Calculated properties

| crystal | space group | case | method | remark | result | measured |
|---|---|---|---|---|---|---|
| CaSrTi2O6 | P4/mmm, No. 123 | - | SCAN | - | calculated band gap 2.29 eV | - |
| β-titanium | - | - | DFT (PBEsol) | - | density of states within about 0.2 eV of the Fermi level 2.159 states/eV per atom; mean Fermi velocity 3.111 10⁵ m/s | - |
| IrMnSb | F-43m, No. 216 | cell parameters taken from NiMnSb | CHGNet 0.3.0 (machine-learned potential) | - | shear modulus (Hill average) 6.89 GPa; Young's modulus (Hill average) 20.40 GPa; elastic constant C11 187.9 GPa; elastic constant C12 175.8 GPa; elastic constant C44 7.51 GPa; Poisson's ratio (Hill average) 0.481 | - |
| BiAsSe2Te | - | sheet | DFT (PBEsol) | doubtful | electron affinity 4.64 eV | - |
| ZrTiN2O | Cm, No. 8 | +1.6% uniaxial deformation along [100] | MACE-MPA-0 (machine-learned potential) | - | volume 11.4 Å³ per atom | - |
| Cu2InAlO4 | P-3m1, No. 164 | - | PBE+D3 | - | elastic constant C33 427.1 GPa; elastic constant C44 23.14 GPa; Poisson's ratio (Hill average) 0.352; longitudinal speed of sound in a polycrystal 5.920 km/s; transverse speed of sound in a polycrystal 2.830 km/s; elastic Debye temperature 414.2 K | - |
| ordered W0.5Mo0.5Se2 | - | 2D form, biaxially strained in plane by +2% | DFT (PBE) | - | lowest optical phonon at the zone centre (negative if imaginary) 95.86 cm⁻¹ | - |
| TiAl3C3 | P63/mmc, No. 194 | - | DFT (PBE) | doubtful: the average over energy may be far from the value at the Fermi level itself, and can even change the other way | density of states within about 0.4 eV of the Fermi level 0.222 states/eV per atom | - |
| ScSn2NbO6 | Amm2, No. 38 | - | MACE-MPA-0 (machine-learned potential) | - | formation energy -2.39 eV per atom | - |
| MoOSe | P213, No. 198 | - | SevenNet-l3i5 (machine-learned potential) | - | volume 16.1 Å³ per atom | - |
| Al4Te2SeS | P3m1, No. 156 | - | PET-OMAD-S+D3(BJ) (machine-learned potential) | without LO-TO splitting | highest zone-center phonon frequency 450 cm⁻¹ | - |
| molybdenum diboride | P63/mmc, No. 194 | - | MACE-MPA-0 (machine-learned potential) | - | bulk modulus 339 GPa | MoB2 (R-3m): bulk modulus = 296 GPa (powder, synchrotron XRD in diamond anvil cell) |
| ordered Sn0.5Ge0.5Se | Pmn21, No. 31 | +1.2% isotropic strain within the (010) plane | rev-vdW-DF2 | - | lattice constant a 4.086 Å; lattice constant b 11.26 Å; lattice constant c 4.499 Å; density 5.604 g/cm³; mean distance to the nearest neighbour 2.682 Å; shortest distance from Se to its first shell of neighbours 2.579 Å | - |
| Pb2GaSbO6 | P4/mmm, No. 123 | - | DFT (PBE) | doubtful | hole mass (harmonic mean over directions) 0.917 m_e | - |
| TiCr3Al2C2 | P3m1, No. 156 | -1.2% uniaxial deformation along [11-20] | DFT-LDA | - | density of states within about 0.2 eV of the Fermi level 0.594 states/eV per atom | - |
| Nb2VN3 | P-6m2, No. 187 | +2.4% isotropic strain within the (0001) plane | CHGNet 0.3.0 (machine-learned potential) | - | energy relative to the unstrained cell 11.78 meV/atom; mean in-plane stress, positive in tension 7.366 GPa | - |
| Y3ScSi6N8O6 | Cm, No. 8 | +1% uniaxial deformation along [100] | DFT (PBE) | - | calculated band gap 2.64 eV | - |
| tantalum arsenide | I41md, No. 109 | - | DFT (PBEsol) | - | volume 17.1 Å³ per atom | - |
| BaLu2Ta | P-6m2, No. 187 | - | rSCAN | doubtful: it includes the strain energy of another functional's geometry | formation energy 0.51 eV per atom | - |
| SnO2 | - | sheet | r2SCAN meta-GGA | - | ionization potential 8.75 eV | - |
| tungsten diselenide | - | 2D form | r2SCAN meta-GGA | - | lowest optical phonon at the zone centre (negative if imaginary) 173.3 cm⁻¹ | - |
| ZrNb3C4 | R-3m, No. 166 | -1% isotropic strain within the (0001) plane | DFT (PBEsol) | - | strain normal to the (0001) plane 0.700 % | - |
| Sr2RuNbO6 | P4/mmm | - | DFT (PBE) | - | volume 13.0 Å³ per atom | - |
| ordered MoSe1.5Te0.5 | P3m1, No. 156 | -1.5% isotropic strain within the (0001) plane | PBE+D3(BJ) | - | volume 20.3 Å³ per atom | - |